Calculated properties

hexagonal Mn$_{2}$InP$_{3}$ [P-6m2] (under 9 GPa pressure) was studied in PET-OMat-S (machine-learned potential), where its volume equals 14 Å³ per atom.
Within MACE-MPA-0 (machine-learned potential), alumotantite (aluminium tantalate) is found to have a volume of 10 Å³ per atom. In the lab, it shows a volume of 10.06 Å³/atom (diffraction).
monoclinic Hf$_{5}$Zr$_{2}$C$_{7}$ [C2/m] (-2% equibiaxial strain in (100)) was studied in PBEsol, where its volume equals 12 Å³ per atom.
Within PBEsol, zircon (ZrSiO$_{4}$) (-0.75% equibiaxial strain in (001)) is found to have a volume of 11 Å³ per atom. Measurements on unstrained ZrSiO4 (I41/amd) find a volume of 10.99 Å³/atom (diffraction).
Within Stillinger-Weber (force field), monoclinic Cd$_{4}$HgZnS$_{6}$ [Cm] (under 4 GPa pressure) is found to have a volume of 23 Å³ per atom.
Within SevenNet-l3i5 (machine-learned potential), orthorhombic CsLuTi$_{2}$O$_{6}$ [Amm2] (under 4.5 GPa pressure) is found to have a volume of 12 Å³ per atom.
Within MACE-MPA-0 (machine-learned potential), inverse spinel magnesium gallate [Imma] is found to have a volume of 11 Å³ per atom.
Within PET-MAD-S 1.6+D3(BJ) (machine-learned potential), monoclinic ordered Al$_{0.5}$Ga$_{0.5}$As [Cm] is found to have a volume of 23 Å³ per atom.
WMo2ReS8 [Pmm2, no. 25] (+0.75% [001] uniaxial strain) was studied in PBE+D3(BJ), where its volume equals 17 Å³ per atom.
rhombohedral CrTiCN [R3m] (-1% equibiaxial strain in (0001)) was studied in SevenNet-l3i5 (machine-learned potential), where its volume equals 9 Å³ per atom.
NiPS3 [C2/m] (+2% uniaxial strain along [100]) was studied in vdW-DF-cx (remark: not the ground state; doubtful), where its volume equals 18 Å³ per atom.
cubic K$_{2}$PbClF$_{6}$ [Fm-3m] was studied in PBEsol, where its volume equals 21 Å³ per atom.
orthorhombic CdFeNiO$_{4}$ [Cmcm] was studied in PBE+U, where its volume equals 13 Å³ per atom.
Within PET-OMAD-S+D3(BJ) (machine-learned potential), Sn2S3Se [Cm] (P3m1 order) is found to have a volume of 22 Å³ per atom.
Within PBE+rVV10L, orthorhombic Re$_{3}$B [Cmcm] (under 4 GPa pressure) is found to have a volume of 12 Å³ per atom. In experiments on Re3B (Cmcm) at ambient pressure, the volume is 12.21 Å³/atom (diffraction).
Within PBE, hexagonal ordered W$_{0.8}$Mo$_{0.2}$N [P-6m2] (+1% equibiaxial strain in (0001)) is found to have a volume of 10 Å³ per atom.
Within PBE+D3(BJ), triclinic BiPF$_{10}$ [P-1] (+2% equibiaxial strain in (010)) is found to have a volume of 16 Å³ per atom.
Within PBEsol, orthorhombic LaMnSi$_{2}$ [Cmcm] (-2% equibiaxial strain in (100)) is found to have a volume of 18 Å³ per atom. In the lab, unstrained LaMnSi2 (Cmcm) shows a volume of 18.86 Å³/atom (293 K, diffraction).
Within PBEsol, tetragonal Li$_{2}$TaNbO$_{6}$ [P4/m] (under 4 GPa pressure) is found to have a volume of 11 Å³ per atom.
trigonal Al$_{5}$GaP$_{6}$ [P31m] (-1.6% equibiaxial strain in (0001)) was studied in PBE, where its volume equals 20 Å³ per atom.
tetragonal Rb$_{2}$KFeF$_{5}$ [P4/mbm] was studied in PBE+U, where its volume equals 21 Å³ per atom.
Within PET-OMat-S (machine-learned potential), monoclinic CoPd$_{3}$Ge$_{2}$Si$_{2}$ [Pm] (under 9 GPa pressure) is found to have a volume of 14 Å³ per atom.
Within PET-OMat-S (machine-learned potential), rhombohedral ordered In$_{0.2}$Ga$_{0.8}$Sb [R3m] (-1% uniaxial deformation along [0001]) is found to have a volume of 31 Å³ per atom.
Within MS2, Mo [Im-3m] is found to have a volume of 16 Å³ per atom. Experiment gives it a volume of 15.58 Å³/atom (diffraction).